{"formula": "InSbSe₃", "sg": "Cmc2₁", "xc": "HISS", "computed minimum direct band gap [eV]": 1.605, "hole eff. mass (directional harmonic avg.) [mₑ]": 0.417, "measured": "InSbSe3 (Pnma): band gap = 0.92 eV (optical measurement)"}
{"formula": "MnSn4Te5", "sg": "I4", "case": "(110) surface, 6.9 Å film", "xc": "HSE12s", "remark": "not the ground state", "ionization energy [eV]": 4.6}
{"formula": "MnY₂S₄", "sg": "I4₁/amd", "xc": "BLYP", "computed widest band gap in the vicinity of the Fermi level [eV]": 1.063, "computed energy gap between occupied and unoccupied states [eV]": 1.063}
{"formula": "Zn₄Cd₂S₅Se", "sg": "Pm", "case": "Hg substituting for Cd (next to 4 S), 1 of 4 replaced", "xc": "HSE06", "computed widest band gap in the vicinity of the Fermi level [eV]": 2.338, "computed energy gap between occupied and unoccupied states [eV]": 2.338}
{"formula": "Mo₂W₂STe₇", "sg": "P3m1", "case": "Cr substituting for W (next to 6 Te), 1 of 6 replaced", "xc": "HSE06", "computed widest band gap in the vicinity of the Fermi level [eV]": 0.527, "computed energy gap between occupied and unoccupied states [eV]": 0.527}
{"formula": "Ba3Se2Po", "sg": "P-3m1", "case": "(10-10) surface, 16.4 Å film", "xc": "HISS+SOC", "computed electronic band gap [eV]": 1.8}
{"formula": "MoRu2Ni2", "sg": "I4mm", "case": "(110) surface, 5.5 Å film", "xc": "HSE06", "vacuum work function [eV]": 4.7}
{"formula": "CaIn2Ge2", "sg": "P-3m1", "xc": "PET-OMat-S (machine-learned potential)", "bulk elastic modulus [GPa]": 38}
{"formula": "Ti6AlGaC", "sg": "F-43m", "xc": "r2SCAN", "net magnetic moment μ [μB/atom]": 0.3}
{"formula": "Pd₂Co", "sg": "Immm", "xc": "EAM (force field)", "bulk elastic modulus [GPa]": 202}
{"formula": "AgPdSc", "sg": "Cmcm", "case": "(0 0 1) slab, 10.7 Å slab", "xc": "PBEsol", "N(E) within ~0.2 eV of E_F [states/eV per atom]": 0.572}
{"formula": "Au₂SbF₈", "sg": "C2/m", "xc": "SCAN+rVV10", "N(E) within ~0.4 eV of E_F [states/eV per atom]": 0.059}
{"formula": "Ge₃Se₂Te", "sg": "P2₁/m", "case": "(0 1 0) slab, 6.1 Å slab", "xc": "LDA", "remark": "doubtful: it includes the strain energy of another functional's geometry", "specific surface energy [J/m²]": 0.5}
{"formula": "TiRuGe", "sg": "Pnma", "case": "Si substituting for Ge, 1 in 8", "xc": "PBEsol", "N(E) within ~0.4 eV of E_F [states/eV per atom]": 0.590}
{"formula": "ScCoC2", "case": "(100) film, about 12 Å thick", "xc": "HSE06", "computed electronic band gap [eV]": 0.0}
{"formula": "Mo₄WS₅Se₅", "sg": "Cm", "case": "two-dimensional crystal, 2L", "xc": "r2SCAN+D3(BJ)", "remark": "doubtful", "ionization energy [eV]": 5.6}
{"formula": "RuMo₂Ti₂", "sg": "I4/mmm", "xc": "HSE12s", "computed electronic band gap [eV]": 0.0}
{"formula": "Cu₃Co₂Ti₃", "sg": "P6̄2m", "case": "(101̄0) slab, 11.2 Å slab", "xc": "r2SCAN", "mean nearest-neighbour distance [Å]": 2.421, "z_max − z_min of the slab's atomic positions [Å]": 9.735, "minimum nearest-neighbour distance [Å]": 2.309}
{"formula": "RuLaGeSi₂", "sg": "I4mm", "case": "Lu substituting for La, 1 of 9 replaced", "xc": "optB86b-vdW", "N(E) within ~0.4 eV of E_F [states/eV per atom]": 0.378}
{"formula": "Zr2NiP2", "sg": "P63/mmc", "xc": "HSE06", "remark": "doubtful: it includes the strain energy of another functional's geometry", "ΔE_f [eV per atom]": -1.5}
{"formula": "gahnite (Al₂ZnO₄)", "case": "Rh substituting for Zn, 1 of 8 replaced", "xc": "r2SCAN", "computed widest band gap in the vicinity of the Fermi level [eV]": 2.187, "computed energy gap between occupied and unoccupied states [eV]": 2.187}
{"formula": "Sr2CaSbBr3", "sg": "P4/mmm", "xc": "HSE06", "computed widest band gap in the vicinity of the Fermi level [eV]": 2.247, "computed energy gap between occupied and unoccupied states [eV]": 2.247}
{"formula": "Al₃AgNi₂", "sg": "P4/mmm", "case": "(1 1 0) slab, 10.2 Å slab", "xc": "rev-vdW-DF2", "remark": "doubtful", "N(E) within ~0.2 eV of E_F [states/eV per atom]": 0.417}
{"formula": "Pb₂Lu", "sg": "I4/mmm", "case": "(1 0 0) slab, 5.8 Å slab", "xc": "MS0", "remark": "doubtful: it includes the strain energy of another functional's geometry", "specific surface energy [J/m²]": 0.8}
{"formula": "CdVI₄", "sg": "C2/m", "case": "two-dimensional crystal, 2L", "xc": "rVV10", "maximum site-projected spin moment [μB]": 2.709}
{"formula": "In₃AlPAsSb₂", "sg": "Amm2", "xc": "LDA", "remark": "doubtful: it includes the strain energy of another functional's geometry", "ΔE_f [eV per atom]": -0.1}
{"formula": "Ni₂RuY₃", "sg": "P4/mmm", "xc": "PBEsol", "bulk elastic modulus [GPa]": 102}
{"formula": "Pt10GeSi4", "sg": "P-1", "case": "Sn substituting for Si (site 2 of 2), 1 in 8", "xc": "OFR2", "remark": "doubtful: it includes the strain energy of another functional's geometry", "substitutional energy [eV]": 0.9}
{"formula": "monoclinic NbAlO₄", "sg": "C2/m", "case": "Cd substituting for Nb, 25% Cd-doped", "xc": "DD-r2SCANH", "computed energy gap between occupied and unoccupied states [eV]": 3.373, "net magnetic moment of the simulation cell (spin only) [μB]": 3, "maximum site-projected spin moment [μB]": 0.940}
{"formula": "NbRh", "sg": "P4/mmm", "case": "Ti substituting for Nb, 1 in 16", "xc": "r2SCAN", "remark": "doubtful", "substitutional energy [eV]": -0.5}
{"formula": "MgHgZn2Se4", "sg": "I-4", "xc": "PBEsol", "Hill-averaged shear modulus G_H [GPa]": 20.28, "E_VRH [GPa]": 54.35, "elastic modulus C11 [GPa]": 74.00, "elastic modulus C12 [GPa]": 49.00, "elastic modulus C13 [GPa]": 48.12, "elastic modulus C33 [GPa]": 70.05}
{"formula": "La₄GePTe₂", "sg": "P2/m", "case": "neutral La vacancy defect (next to 1 Ge, 2 P and 3 Te), 32 atoms per supercell, pure elements as reference", "xc": "HSE06", "remark": "doubtful: it includes the strain energy of another functional's geometry", "E_f [eV]": 4.1}